{"compound": "Mg4Ag3Au", "space_group": "Im-3m", "system": "Cu substituting for Mg, 1 in 16", "method": "r2SCAN", "a [Å]": 6.553, "mean distance between the dopant and its 8 nearest neighbours [Å]": 2.763, "change in average atomic volume [%]": -1.340}
{"compound": "(001) cubic LaB12 surface", "space_group": "Fm-3m, No. 225", "system": "11.4 Å thin film", "method": "PBE", "work function φ [eV]": 4.8}
{"compound": "monoclinic TiSn2S6", "space_group": "C2/m, No. 12", "system": "sheet, thickness 1 layer", "method": "PBE+D3(BJ)", "calculated energy gap [eV]": 0.6}
{"compound": "(010) monoclinic SnMgO2 surface", "space_group": "P21/m, No. 11", "system": "7.0 Å thin film", "method": "HSE06@PBE", "valence band maximum below the vacuum level [eV]": 5.3}
{"compound": "Al2InGaTe3Se", "space_group": "Immm", "system": "(010) surface, 8.8 Å film", "method": "r2SCAN", "work function φ [eV]": 4.4}
{"compound": "monoclinic Hf2SSe2Te", "space_group": "Pm, No. 6", "system": "sheet, thickness 1 layer", "method": "PBE+rVV10L", "remark": "doubtful: it includes the strain energy of another functional's geometry", "ΔEf [eV/atom]": -1.2}
{"compound": "(001) monoclinic MgGeO3 surface", "space_group": "C2/m, No. 12", "system": "17.8 Å thin film", "method": "HSE06@PBE", "EA [eV]": 4.3}
{"compound": "InGaSe2", "space_group": "P-3m1", "method": "MACE-MPA-0+D3(BJ) (machine-learned potential)", "bulk modulus [GPa]": 34}
{"compound": "zinc-blende ScN", "method": "B3LYP", "calculated energy gap [eV]": 4.1, "measured": "ScN (rock salt, Fm-3m): band gap 1.2 eV (ARPES)"}
{"compound": "(11-20) rhombohedral PbCdS2 surface", "space_group": "R-3m, No. 166", "system": "8.0 Å thin film", "method": "HSE06@PBE", "EA [eV]": 3.3}
{"compound": "rock-salt LaTe", "space_group": "Fm-3m, No. 225", "system": "Sc dopant on a La site (Sc_La), 1-in-16 replacement", "method": "r2SCAN", "substitution energy E_sub [eV]": 1.5}
{"compound": "trigonal Na3ClI2", "space_group": "P-3m1, No. 164", "system": "neutral Cl vacancy (V_Cl), supercell size: 24 atoms", "method": "PBE", "average outward displacement of the defect's nearest neighbors [Å]": 0.049, "maximum host-atom displacement Δr_max [Å]": 0.056}